First-principles data

ordered Mg₀.₇₅Hg₀.₂₅S (P4̄3m, #215) / EV93 / mean electronic dielectric constant ε∞ 4.484 / isotropically averaged refractive index n(λ → ∞) 2.118 / extraordinary minus ordinary refractive index 0.000
ZrSi4C5 (P3m1) / r2SCAN (remark: doubtful) / mean electronic dielectric constant ε∞ 9.382 / isotropically averaged refractive index n(λ → ∞) 3.063
Zn₃BeS₂Te₂ (Amm2, #38) / EV93 / mean electronic dielectric constant ε∞ 6.553 / isotropically averaged refractive index n(λ → ∞) 2.560
Li2BaSrSb2 (P-3m1) / PBEsol (remark: doubtful) / mean electronic dielectric constant ε∞ 10.56 / isotropically averaged refractive index n(λ → ∞) 3.249
indium tin telluride (In₂SnTe₅) (P1, #1) / PBEsol (remark: doubtful) / mean electronic dielectric constant ε∞ 16.40 / isotropically averaged refractive index n(λ → ∞) 4.049
InK₄I₄Br (Cm, #8) / r2SCAN / mean electronic dielectric constant ε∞ 3.264 / isotropically averaged refractive index n(λ → ∞) 1.806
K2AlGaSe4 (I-4) / PBEsol / mean electronic dielectric constant ε∞ 5.178 / isotropically averaged refractive index n(λ → ∞) 2.276 / extraordinary minus ordinary refractive index -0.077
Ag2SnF6 (P-31m), on the lattice of Na2SnF6 / PBEsol (remark: doubtful) / mean electronic dielectric constant ε∞ 3.319 / isotropically averaged refractive index n(λ → ∞) 1.822
zinc-blende ScN (F-43m) / r2SCAN / mean electronic dielectric constant ε∞ 6.062 / isotropically averaged refractive index n(λ → ∞) 2.462 / extraordinary minus ordinary refractive index 0.000; vs lab value: ScN (Fm-3m): electronic permittivity 8.3 (film, spectroscopic ellipsometry), refractive index 2.46
tetragonal lithium metaborate / r²SCAN+D3(BJ)-ATM / mean electronic dielectric constant ε∞ 2.816 / isotropically averaged refractive index n(λ → ∞) 1.678 / extraordinary minus ordinary refractive index 0.019
CsRbLi3I5 (Cm) / PBEsol / mean electronic dielectric constant ε∞ 3.413 / isotropically averaged refractive index n(λ → ∞) 1.847
Ca₃PF₃ (P2₁/m, #11) / PBEsol (remark: doubtful) / mean electronic dielectric constant ε∞ 4.077 / isotropically averaged refractive index n(λ → ∞) 2.019
In₂Bi₂S₃O₃ (P1, #1) / r²SCAN+D3(BJ) / mean electronic dielectric constant ε∞ 7.294 / isotropically averaged refractive index n(λ → ∞) 2.701
ordered Cd₀.₆Mg₀.₄S₀.₂Se₀.₈ (R3m, #160) / PBEsol (remark: doubtful) / mean electronic dielectric constant ε∞ 6.171 / isotropically averaged refractive index n(λ → ∞) 2.484
ScSrBaSbO₆ (F4̄3m, #216) / PBEsol / mean electronic dielectric constant ε∞ 4.432 / isotropically averaged refractive index n(λ → ∞) 2.105 / extraordinary minus ordinary refractive index 0.000
ordered Mg₀.₂₅Cd₀.₂₅Zn₀.₅O (P4̄2m, #111) / PBEsol (remark: doubtful) / mean electronic dielectric constant ε∞ 5.044 / mean phonon thermal conductivity κph at a temperature of 300 K 15.07 W m⁻¹ K⁻¹ / lattice thermal conductivity perpendicular to the c axis at 300 K 15.63 W m⁻¹ K⁻¹ / c-axis κ_lat at 300 K 13.93 W m⁻¹ K⁻¹ / mean κ_lat of the monoisotopic crystal at T = 300 K 15.96 W m⁻¹ K⁻¹ / isotropically averaged refractive index n(λ → ∞) 2.246
BaHBr₂ (P2/m, #10) / PBEsol / mean electronic dielectric constant ε∞ 3.521 / isotropically averaged refractive index n(λ → ∞) 1.876
Ba2AlInO5 (Fmm2) / r²SCAN+D3(BJ) / mean electronic dielectric constant ε∞ 3.931 / isotropically averaged refractive index n(λ → ∞) 1.983
strontium lead oxide (SrPbO₂) (Pmc2₁, #26) / AK13 / mean electronic dielectric constant ε∞ 5.318 / isotropically averaged refractive index n(λ → ∞) 2.306
Zn₃Ca₂Se₄Te (Imm2, #44) / PBEsol (remark: doubtful) / mean electronic dielectric constant ε∞ 6.217 / isotropically averaged refractive index n(λ → ∞) 2.493
strontium aluminum tantalate (Sr₂AlTaO₆) (Fm3̄m, #225), constrained to the Ba₂AlTaO₆ lattice / AM05 / mean electronic dielectric constant ε∞ 4.374 / isotropically averaged refractive index n(λ → ∞) 2.091 / extraordinary minus ordinary refractive index 0.000
Mg₂Sb₂SeS₃I₂ (Cm, #8) / PBEsol / mean electronic dielectric constant ε∞ 9.162 / isotropically averaged refractive index n(λ → ∞) 3.027
beryllium telluride (BeTe) (P4₂/mnm, #136) / PBEsol / mean electronic dielectric constant ε∞ 7.141 / isotropically averaged refractive index n(λ → ∞) 2.672 / extraordinary minus ordinary refractive index -0.053; vs lab value: BeTe (F-43m): refractive index 2.65 (at 589 nm); BeTe (zinc blende, F-43m): electronic permittivity 7 (298 K, infrared reflection)
Ba₃SiSe₄O (R3m, #160) / r²SCAN+D3(BJ)-ATM / mean electronic dielectric constant ε∞ 4.776 / isotropically averaged refractive index n(λ → ∞) 2.186 / extraordinary minus ordinary refractive index -0.199
strontium lead telluride (SrPb₅Te₆) (C2/m, #12), (010) in-plane biaxial strain of +4.5% / PBEsol (remark: doubtful) / mean electronic dielectric constant ε∞ 20.00 / isotropically averaged refractive index n(λ → ∞) 4.472
sodium silver zirconium selenide (NaAg₃ZrSe₄) (P4̄3m, #215), (111) in-plane biaxial strain of +2% / r²SCAN+D3(BJ)-ATM / mean electronic dielectric constant ε∞ 5.185 / isotropically averaged refractive index n(λ → ∞) 2.277
ordered Zn₀.₂₅Mg₀.₇₅Se₀.₂₅Te₀.₅S₀.₂₅ (Pm, #6) / PBEsol / mean electronic dielectric constant ε∞ 5.826 / isotropically averaged refractive index n(λ → ∞) 2.414
Ta2O5 (Cmmm), +1.6% biaxial strain in the (010) plane / LDA / mean electronic dielectric constant ε∞ 5.685 / isotropically averaged refractive index n(λ → ∞) 2.384; vs lab value: unstrained Ta2O5 (phase not stated): electronic permittivity 4.84 (refractive index squared), refractive index 2.24 (single crystal, at 514.5 nm)
Zn₄Cd₂S₂TeSe₃ (C2, #5) / r²SCAN+D3(BJ) / mean electronic dielectric constant ε∞ 6.416 / isotropically averaged refractive index n(λ → ∞) 2.533
silver thallium tin fluoride (AgTlSnF₆) (P312, #149) / r2SCAN / mean electronic dielectric constant ε∞ 2.387 / isotropically averaged refractive index n(λ → ∞) 1.545 / extraordinary minus ordinary refractive index -0.029
digallium tritelluride (Ga₂Te₃) (I4₁md, #109), (001) in-plane biaxial strain of +0.75% / PBEsol (remark: doubtful) / mean electronic dielectric constant ε∞ 8.227 / isotropically averaged refractive index n(λ → ∞) 2.868
ordered K₀.₅Na₀.₅GeH₃ (Pm, #6) / r²SCAN+D3(BJ)-ATM / mean electronic dielectric constant ε∞ 3.903 / isotropically averaged refractive index n(λ → ∞) 1.976